Computed values

DFT-HSE06 gives the cesium palladium carbide Cs₂PdC₂ in P-3m1 a calculated energy band gap of 2.6 eV.
GW (G0W0@r2SCAN) predicts that wurtzite LiCl has a calculated energy band gap of 9.4 eV. As measured, LiCl (phase not stated) has a band gap of 9.4 eV (minimum gap).
DFT-HSE06 gives ordered GaSb₀.₅P₀.₅ in I-42d a calculated energy band gap of 1.6 eV.
DFT-HSE06 gives the holmium yttrium oxide HoY₇O₁₂ in I2₁2₁2₁ (remark: 4f levels left out) a calculated energy band gap of 5.6 eV.
r2SCANh predicts that TiMoN2 in P-6m2 (no spin) has a calculated energy band gap of 0.0 eV.
DFT-HSE06 gives the strontium tin oxide Sr₉Sn₃O₂ in P-3m1 a calculated energy band gap of 0.3 eV.
DFT-HSE06 gives BaAu₂SiS₄ in I222 a calculated energy band gap of 1.7 eV.
r2SCANh predicts that Sr₆ScGa(BO₃)₆ in R-3 has a calculated energy band gap of 6.4 eV.
DFT-r2SCAN gives Ho2Tm2Co3 in R-3m (remark: 4f levels left out) a calculated energy band gap of 0.0 eV.
DD-RSH-CAM with spin-orbit coupling gives MgZnTeS in R3m a calculated energy band gap of 2.6 eV.
G0W0 with spin-orbit coupling gives the rubidium aluminum oxide RbAlO₂ in Fd-3m a calculated energy band gap of 6.6 eV.
DFT-HSE06 gives 2H-WTe2 in P63/mmc a calculated energy band gap of 1.1 eV. In experiments on WTe2 (1T' monolayer, Pmn21), the band gap is 0.06 eV (monolayer, film, doped, ARPES).
HSE06+D3 predicts that SrBiO2Br in Cmcm has a calculated energy band gap of 4.3 eV.
G0W0 with spin-orbit coupling predicts that Ag₂CdGeTe₄ in I-4 has a calculated energy band gap of 0.6 eV.
DFT-HSE06 gives the lanthanum molybdenum oxide LaMoO₄ in I4₁/a a calculated energy band gap of 1.7 eV.
G0W0 with spin-orbit coupling gives the sodium zinc gallium selenide NaZn₂GaSe₄ in I-42m a calculated energy band gap of 2.7 eV.
r2SCAN+rVV10 predicts that the Hf-Zn-Ga compound HfZn₂Ga in P4/mmm has a calculated energy band gap of 0.0 eV.
DFT-HSE06 gives GeSe₂ in Pa-3 a calculated energy band gap of 0.0 eV. Experiment gives GeSe2 (amorphous) an optical gap of 2.24 eV (298 K, approximate).
DFT-HSE06 predicts that Cu2CdSnTe3S in Cm has a calculated energy band gap of 0.7 eV.
DFT-r2SCAN gives the titanium nitride Ti₅N₄ in I4/m a calculated energy band gap of 0.0 eV.
DFT-r2SCAN gives Mg2WN3 in C2/c a calculated energy band gap of 0.0 eV.
DFT-HSE06 gives Hg₃SbBr₂Cl in Pm a calculated energy band gap of 1.2 eV.
DFT-HSE06 gives defect chalcopyrite ZnGa2Se4 in I-4 a calculated energy band gap of 2.5 eV. In the lab, it shows a band gap of 2.2 eV (defect chalcopyrite, 298 K, approximate).
DFT-r2SCAN predicts that the Zr-Sn compound Zr₈Sn in Cmcm has a calculated energy band gap of 0.0 eV.
DFT-HSE06 gives ordered SrSe₀.₇₅S₀.₂₅ in R-3m a calculated energy band gap of 3.1 eV.
DFT-HSE06 gives SrIr2O6 in P-31m a calculated energy band gap of 1.4 eV.
DFT-HSE06 predicts that ZnAlPSe in Pmn2₁ has a calculated energy band gap of 2.8 eV.
an optimally tuned hybrid gives Mg₂B₂O₅ in P-1 a calculated energy band gap of 9.2 eV.
DFT-r2SCAN predicts that the strontium chromium oxide Sr₅Cr₅O₁₄ in Cm has a calculated energy band gap of 0.0 eV.
DFT-HSE06 gives the aluminum carbide Al₄C₃ in P6₃mc a calculated energy band gap of 1.8 eV. Experiment gives Al4C3 (R-3m) a band gap of 3.0 eV (approximate value).
DFT-HSE06 predicts that Li₂TeO₄ in P2₁/c has a calculated energy band gap of 4.3 eV.
DFT-HSE06 predicts that the copper mercury sulfide CuHgS₂ in I-42d has a calculated energy band gap of 0.0 eV.